First-principles data

Task: estimate the PET-OMat-S (machine-learned potential) result for Ag3Ni3Sn2 (space group #99) (remark: doubtful: it relaxed to a cell whose proportions differ from the given one's by over 8%; without LO-TO splitting).
Answer: highest-frequency Γ mode without LO–TO splitting 207 cm⁻¹

Task: estimate the SevenNet-l3i5 (machine-learned potential) result for Ru6Ta5W (space group #71) (remark: without LO-TO splitting).
Answer: highest-frequency Γ mode without LO–TO splitting 174 cm⁻¹

Q: What does EAM (force field) give for Co5Al3 (space group P3m1) (remark: doubtful: it relaxed to a cell whose proportions differ from the given one's by over 8%; without LO-TO splitting)?
A: The highest-frequency Γ mode without LO–TO splitting is 320 cm⁻¹.

Task: estimate the PET-OMat-S (machine-learned potential) result for Ag3Cu4Pt (space group #25) (remark: without LO-TO splitting).
Answer: highest-frequency Γ mode without LO–TO splitting 207 cm⁻¹

Task: estimate the PET-OMAD-S (machine-learned potential) result for CZn4 (space group #221) (remark: without LO-TO splitting).
Answer: highest-frequency Γ mode without LO–TO splitting 513 cm⁻¹

Task: estimate the SevenNet-0 (machine-learned potential) result for Ge7S3SeTe3 (space group R3m) (remark: without LO-TO splitting).
Answer: highest-frequency Γ mode without LO–TO splitting 218 cm⁻¹

Q: What does SevenNet-0 (machine-learned potential) give for MnCd7SeTe7 (space group Pmm2) (remark: without LO-TO splitting)?
A: The highest-frequency Γ mode without LO–TO splitting is 179 cm⁻¹.

Task: estimate the rVV10 result for C2H8N4O3 (space group #14) (remark: without LO-TO splitting).
Answer: highest-frequency Γ mode without LO–TO splitting 3401 cm⁻¹

Task: estimate the PET-OMAD-S (machine-learned potential) result for Ir7Sn (space group #225) (remark: without LO-TO splitting).
Answer: highest-frequency Γ mode without LO–TO splitting 221 cm⁻¹

Experiment gives Si (P63/mmc) a highest zone-centre phonon of 516 cm⁻¹ (4-layer polytype, powder, Raman at room temperature).
Task: estimate the PBEsol result for hexagonal diamond silicon (remark: without LO-TO splitting).
Answer: highest-frequency Γ mode without LO–TO splitting 503 cm⁻¹

Task: estimate the r²SCAN+D3(BJ) result for C34H26 (space group P-1) (at 0.5 GPa) (remark: without LO-TO splitting).
Answer: highest-frequency Γ mode without LO–TO splitting 3207 cm⁻¹

Task: estimate the PET-OMAD-S (machine-learned potential) result for Al3As4In4P3 (space group #160) (remark: without LO-TO splitting).
Answer: highest-frequency Γ mode without LO–TO splitting 422 cm⁻¹

Q: What does WC give for As2ClFH8 (space group #216) (remark: without LO-TO splitting)?
A: The highest-frequency Γ mode without LO–TO splitting is 2078 cm⁻¹.

Task: estimate the PET-MAD-S 1.6 (machine-learned potential) result for O8PbSrW2 (space group #82) (remark: without LO-TO splitting).
Answer: highest-frequency Γ mode without LO–TO splitting 925 cm⁻¹

Task: estimate the PET-OMAD-S (machine-learned potential) result for Na2ZnSnSSe3 (space group Cm) (remark: without LO-TO splitting).
Answer: highest-frequency Γ mode without LO–TO splitting 301 cm⁻¹

Task: estimate the PBEsol result for Nb3W2Mo3 (space group Immm) (remark: without LO-TO splitting).
Answer: highest-frequency Γ mode without LO–TO splitting 265 cm⁻¹

Task: estimate the MACE-MPA-0 (machine-learned potential) result for titanium monosilicide (TiSi) (space group #65) (uniaxially strained by +0.5% along [001]) (remark: without LO-TO splitting).
Answer: highest-frequency Γ mode without LO–TO splitting 372 cm⁻¹

Q: What does HSE06 give for Au6PbBi (space group Pmm2) (remark: without LO-TO splitting)?
A: The highest-frequency Γ mode without LO–TO splitting is 131 cm⁻¹.

Task: estimate the PBEsol result for AuInO2 (space group R-3m) (on the lattice of AgInO2) (remark: without LO-TO splitting).
Answer: highest-frequency Γ mode without LO–TO splitting 606 cm⁻¹

Task: estimate the MACE-MPA-0 (machine-learned potential) result for FeGaMn2 (space group #123) (remark: without LO-TO splitting).
Answer: highest-frequency Γ mode without LO–TO splitting 233 cm⁻¹

Task: estimate the AM05 result for indium(I) bromide (InBr) (space group #63) ((010)-plane biaxial strain: -3%) (remark: without LO-TO splitting).
Answer: highest-frequency Γ mode without LO–TO splitting 86 cm⁻¹

Task: estimate the MACE-MPA-0 (machine-learned potential) result for AgCo2 (space group #140) (remark: without LO-TO splitting).
Answer: highest-frequency Γ mode without LO–TO splitting 302 cm⁻¹

Task: estimate the MACE-MPA-0 (machine-learned potential) result for S5Ti3 (space group #15) (remark: without LO-TO splitting).
Answer: highest-frequency Γ mode without LO–TO splitting 344 cm⁻¹

Q: What does PBEsol give for AsBe2P3Si2 (space group #5) (remark: without LO-TO splitting)?
A: The highest-frequency Γ mode without LO–TO splitting is 600 cm⁻¹.